Simulation summary

According to rev-vdW-DF2, vacancy-ordered double perovskite potassium hexabromostannate (Fm-3m) has an E_f of -1.19 eV per atom. As measured, K2SnBr6 (P21/c) has a formation enthalpy of -1214 kJ/mol (at 298 K, by solution calorimetry).

At the r2SCAN+rVV10 level, MnOF2·2H2O (C2/m) shows an E_f of -1.61 eV per atom.

According to DFT (PBE), Li5BrCl4 (R-3m) has an E_f of -1.78 eV per atom.

According to r2SCAN meta-GGA, cesium aluminum sulfate (P-3) has an E_f of -2.06 eV per atom.

At the r2SCAN+U level, lithium iron silicate (P21/m) shows an E_f of -2.38 eV per atom.

At the r2SCAN+rVV10 level, sodium hydroxide (P213) shows an E_f of -1.43 eV per atom. In the lab, NaOH (Cmcm) shows a formation enthalpy of -427 kJ/mol (298 K).

At the r2SCAN meta-GGA level, CrB-type strontium monosilicide shows an E_f of -0.55 eV per atom. In the lab, it shows a formation enthalpy of -103.4 kJ/mol (powder, 298 K, Knudsen effusion mass spectrometry and weight loss).

At the r2SCAN meta-GGA level, Ca3SnS4 (Pmn21) shows an E_f of -1.94 eV per atom.

According to r2SCAN meta-GGA, Sc3SiC4 (Immm) has an E_f of -0.47 eV per atom.

According to r2SCAN meta-GGA, Li2Zn3O4 (P-4m2) has an E_f of -1.74 eV per atom.

According to r2SCAN+rVV10, K2MgNiF6 (P4/mmm) has an E_f of -3.15 eV per atom.

According to r2SCAN meta-GGA, YFeCo4 (P-6m2) has an E_f of -0.12 eV per atom.

At the r2SCAN meta-GGA level, LuAlB2O6 (C2/c) shows an E_f of -3.12 eV per atom.

At the r2SCAN meta-GGA level, SrIr2Cu3 (Cmmm) shows an E_f of -0.14 eV per atom.

At the r2SCAN meta-GGA level, Rb2LiAlF6 (Fm-3m) shows an E_f of -3.45 eV per atom.

According to r2SCAN+rVV10, NbMo3Co3 (P-6m2) has an E_f of 0.05 eV per atom.